{"formula": "TaNb5N6", "sg": "R32, #155", "xc": "DFT (PBE)", "DOS within ~0.4 eV of E_F [states/eV per atom]": 0.116}
{"formula": "Ag2CeAs2", "sg": "P-3m1, #164", "case": "-0.5% (10-10) biaxial strain", "xc": "DFT (PBE)", "remark": "without LO-TO splitting", "highest optical phonon frequency at Γ [cm⁻¹]": 169}
{"formula": "WSeTe", "sg": "P3m1, #156", "xc": "PBE+D3(BJ)", "lattice parameter a [Å]": 3.381, "lattice parameter c [Å]": 26.52, "density [g/cm^3]": 9.878, "average nearest-neighbor distance ⟨d_NN⟩ [Å]": 2.615}
{"formula": "ScAlO3", "sg": "R3c, #161", "case": "-0.8% (0001) biaxial strain", "xc": "DFT-LDA", "strain along the (0001) plane normal [%]": 0.674}
{"formula": "NaO", "sg": "Immm, #71", "case": "-2.4% (010) biaxial strain", "xc": "GW (G₀W₀@PBE)", "calculated E_g^dir [eV]": 5.292}
{"formula": "Ti4B3C", "sg": "Pm, #6", "case": "+1.6% (001) biaxial strain", "xc": "PET-OMAD-S (machine-learned potential)", "E_strain [meV/atom]": 7.592, "average in-plane stress (σ_xx + σ_yy)/2 (tensile > 0) [GPa]": 7.352}
{"formula": "K2PdBr4", "sg": "I4/mmm, #139", "xc": "DFT (PBEsol)", "average volume per atom [Å^3/atom]": 31, "lab value": "K2PdBr4 (P4/mmm): volume = 33.79 Å³/atom (diffraction)"}
{"formula": "AgNbWO6", "sg": "R3, #146", "xc": "mBJ", "calculated band gap E_g [eV]": 2.0}
{"formula": "RbTiSSe", "sg": "Pmm2, #25", "xc": "DFT-LDA", "DOS within ~0.2 eV of E_F [states/eV per atom]": 0.754, "mean Fermi velocity ⟨v_F⟩ [10⁵ m/s]": 1.345, "spin polarisation near the Fermi level [%]": 64.41, "highest spin moment of any atom [μB]": 0.658}
{"formula": "BaHg2As2", "sg": "I4/mmm, #139", "case": "uniaxial strain ε = +2.4% along [110]", "xc": "PET-OMAD-S (machine-learned potential)", "E_strain [meV/atom]": 1.609, "uniaxial stress (tension positive) [GPa]": 0.794}
{"formula": "LaYTi2O6", "sg": "P4/mmm, #123", "case": "at the lattice parameters of LaYAl2O6", "xc": "DFT (PBE)", "DOS within ~0.2 eV of E_F [states/eV per atom]": 0.352}
{"formula": "Pb2Ti2P3F3", "sg": "Pmmm, #47", "case": "-3% (001) biaxial strain", "xc": "DFT (PBEsol)", "first-shell Pb bond distance (max.) [Å]": 3.078, "strain along the (001) plane normal [%]": 2.156}